First-principles data

crystal & symmetry & system & theory & result & lab value \\
\hline
indium β-alumina (InAl11O17) & - & -1% (10-10) biaxial strain & PET-OMat-S (machine-learned potential) & energy relative to the unstrained cell 2.078 meV/atom; mean in-plane stress, positive in tension -3.076 GPa & - \\
K3CeAs2S8 & P2_1/c, #14 & using the K3CeP2S8 cell parameters & HSEsol & magnetic moment 0.07 μB/atom & - \\
silicon(IV) selenide (SiSe2) & P2_1/c, #14 & -2% strain applied along the [010] axis & r²SCAN & volume 26.6 Å³/atom & unstrained SiSe2 (Ibam): volume 28.28 Å³/atom (diffraction) \\
cotunnite HfO2 & Pnma & - & B3LYP & calculated band gap 5.38 eV & HfO2 (phase not stated): band gap 6.07 eV \\